Calculated properties

dhcp Pd, +3% (0001) biaxial strain, out-of-plane dimension fixed; PET-OMat-S (machine-learned potential); strain-induced change in total energy: 27.48 meV per atom; average in-plane stress (σxx + σyy)/2 (tensile > 0): 8.776 GPa
tungsten titanium telluride (WTiTe4) (space group Cm); DFT-LDA; cell volume per atom: 24.7 Å^3/atom
wadsleyite (Mg2SiO4), +0.5% uniaxial strain parallel to [001]; rigid-ion Morse (force field); strain-induced change in total energy: 0.135 meV per atom; axial stress under uniaxial loading (tensile positive): 0.863 GPa
WTeO6 (space group P4/mmm); SevenNet-0 (machine-learned potential); lowest zone-center optical phonon frequency (negative if imaginary): -108.0 1/cm
Hf3Zr2CN4 (space group R3m); DFT (PBE); crystal density: 10.81 g/cm^3; average distance from each atom to its closest neighbor: 2.278 angstrom; a-axis length: 3.245 angstrom; unit-cell parameter c: 39.69 angstrom; average of the 6 shortest interatomic distances from the Zr site: 2.303 angstrom
GeSi3 (space group Fmm2); SevenNet-l3i5 (machine-learned potential) (remark: without LO-TO splitting); ω_max(Γ): 430 1/cm [experimental value: Si0.75Ge0.25 (diamond-type random alloy, Fd-3m): highest zone-centre phonon 502 cm⁻¹ (film, 300 K, Raman scattering)]
vanadium indium carbide (V2InC) (space group P6_3/mmc); DFT (PBE); cell volume per atom: 13.5 Å^3/atom
intermetallic CeZrNi4 (space group F-43m), biaxially strained by -1% in the (001) plane; PET-OMat-S (machine-learned potential); strain-induced change in total energy: 1.377 meV per atom; average in-plane stress (σxx + σyy)/2 (tensile > 0): -1.554 GPa
copper gallium silicide (CuGaSi) (space group P4/nmm); DFT (PBE); heat of formation: 0.08 eV atom⁻¹
cobalt nickel silicide (CoNiSi4) (space group R-3m); DFT (PBE); near-Fermi-level density of states (DOS, window half-width ≈ 0.4 eV): 0.200 states/eV per atom
Zr2CN (space group P4/mmm), +2.25% uniaxial strain parallel to [100]; PET-MAD-S 1.6 (machine-learned potential); cell volume per atom: 12.8 Å^3/atom
intermetallic CuInAl (space group F-43m); DFT (PBE); lowest zone-center optical phonon frequency (negative if imaginary): 167.2 1/cm